Calculated properties

We ran HSE06@PBE on w-BN (7.5 GPa) and found that its calculated minimum direct energy gap is 10.09 eV. As measured, BN (hexagonal (layered), P63/mmc) has a smallest direct gap of 6.42 eV (film, 300 K, photocurrent excitation spectroscopy).
When B2NP (P-4m2, #115) (ε_[001] = +1.5%, uniaxial) is calculated with B3LYP, the calculated minimum direct energy gap is 2.305 eV.
When 3C-SiC is calculated with DFT (PBE), the calculated minimum direct energy gap is 4.542 eV. As measured, it has a smallest direct gap of 5.8 eV (3C, X5v-X1c critical point transition, assigned with band calculation, reflectivity).
We ran PBE0 on LiI (Fm-3m, #225) (ε_[001] = -2%, uniaxial) and found that its calculated minimum direct energy gap is 6.159 eV. As measured, unstrained LiI (NaCl structure, Fm-3m) has a band gap of 6.1 eV.
When B1 MgO ([110], [001] shear strain component = +1.5%) is calculated with DFT (PBE), the calculated minimum direct energy gap is 4.441 eV. In experiments on unstrained MgO (rock salt, Fm-3m), the band gap is 7.83 eV.
When CaF2 (Fm-3m) (+0.5% uniaxial strain along [001]) is calculated with HSE06@PBE, the calculated minimum direct energy gap is 9.758 eV. Experimentally, unstrained CaF2 (Fm-3m) has a smallest direct gap of 12.1 eV (far-UV reflectance).
We ran HSE06@PBE on SrGaGeH (P3m1) (+1.5% biaxial strain in the (0001) plane) and found that its calculated minimum direct energy gap is 0.799 eV.
We ran WC on rock-salt PbTe (Fm-3m, #225) and found that its calculated minimum direct energy gap is 0.638 eV. When it is measured, the smallest direct gap is 0.32 eV (rocksalt, 300 K, direct).
We ran HSE06@PBE on antifluorite K2Se and found that its calculated minimum direct energy gap is 3.197 eV.
When B2AsSb (R3m) (-0.75% uniaxial strain along [0001]) is calculated with HSE06@PBE, the calculated minimum direct energy gap is 2.123 eV.
We ran DFT (PBEsol) on matlockite-type BaFBr (P4/nmm) and found that its calculated minimum direct energy gap is 4.673 eV. Experiment gives BaFBr (P4/nmm) a band gap of 8.3 eV (excitation spectrum threshold).
We ran LAK on lithium niobite (LiNbO2) (ε_biax = -1.5% in the (0001) plane) and found that its calculated minimum direct energy gap is 2.026 eV.
We ran HSE06 hybrid DFT on HgS (P6_3mc, #186) and found that its calculated minimum direct energy gap is 0.480 eV. In experiments on HgS (P3121), the band gap is 2.0 eV (red form).
We ran r2SCAN meta-GGA on zinc-blende BeSe (F-43m) and found that its calculated minimum direct energy gap is 5.020 eV. As measured, BeSe (F-43m) has a smallest direct gap of 5.5 eV (zincblende, direct gap at zone centre).
When BaAlGeH (P3m1) is calculated with HSE03, the calculated minimum direct energy gap is 1.579 eV.
When zinc-blende ZnS (F-43m, #216) is calculated with HSE06@PBE, the calculated minimum direct energy gap is 3.395 eV. Measurements on it find a band gap of 3.6 eV (β, 0 K).
When FeAs2 (Pnnm, #58) (ε_[100] = +1.5%, uniaxial) is calculated with GW (G0W0 from PBEsol), the calculated minimum direct energy gap is 0.613 eV.
We ran HSE06@PBE on antifluorite Na2S (Fm-3m, #225) (ε_biax = +2% in the (001) plane) and found that its calculated minimum direct energy gap is 3.356 eV.
We ran HSE06@PBE on CdPbS2 (P-4m2, #115) and found that its calculated minimum direct energy gap is 1.976 eV.
We ran HSE06@PBE on zinc-blende GaAs and found that its calculated minimum direct energy gap is 1.251 eV. As measured, it has a band gap of 1.42 eV (zincblende, 300 K, spectroscopic ellipsometry).
When rock-salt LiCl (6 GPa) is calculated with HSE03, the calculated minimum direct energy gap is 8.402 eV. As measured, LiCl (Fm-3m) at ambient pressure has a band gap of 9.4 eV.
We ran DFT-LDA on Ca3PCl3 perovskite (ε_biax = +1.5% in the (001) plane) and found that its calculated minimum direct energy gap is 1.600 eV.
When Rb2Te (Fm-3m, #225) (fixed K2Te cell) is calculated with DFT (PBE), the calculated minimum direct energy gap is 2.622 eV.
When NaLi2Bi (Fm-3m) (on the lattice of NaLi2Sb) is calculated with HSE06@PBE, the calculated minimum direct energy gap is 1.504 eV.
When rock-salt CaSe (under biaxial strain of -3% in the (001) plane, other dimensions fixed) is calculated with DFT (PBE), the calculated minimum direct energy gap is 2.741 eV. When unstrained CaSe (NaCl type, Fm-3m) is measured, the smallest direct gap is 4.9 eV (single crystal, 2 K, direct gap at X point).
We ran B3LYP on rock-salt NaF (4.5 GPa) and found that its calculated minimum direct energy gap is 9.155 eV. Measurements on NaF (Fm-3m) at ambient pressure find a band gap of 11.5 eV.
When tetragonal PtS is calculated with DFT-LDA, the calculated minimum direct energy gap is 0.460 eV. Measurements on it find a band gap of 1.4 eV (powder, diffuse reflectance).
When NaSbF6 (Fm-3m, #225) (ε_[111] = +1.5%, uniaxial) is calculated with r2SCAN meta-GGA, the calculated minimum direct energy gap is 6.103 eV.
We ran HSE06@PBE on KTaO3 (Pm-3m, #221) (6 GPa) and found that its calculated minimum direct energy gap is 4.619 eV. Experimentally, KTaO3 (Pm-3m) at ambient pressure has a smallest direct gap of 4.15 eV (295 K, spectroscopic ellipsometry).
When wurtzite AlP (P63mc) is calculated with DFT (PBE), the calculated minimum direct energy gap is 2.390 eV. Experiment gives AlP (phase not stated) a smallest direct gap of 3.62 eV (77 K).
We ran r2SCAN meta-GGA on half-Heusler TiNiSi (5 GPa) and found that its calculated minimum direct energy gap is 1.534 eV.
When half-Heusler HfNiSi (2 GPa) is calculated with HSE06 hybrid DFT, the calculated minimum direct energy gap is 1.580 eV.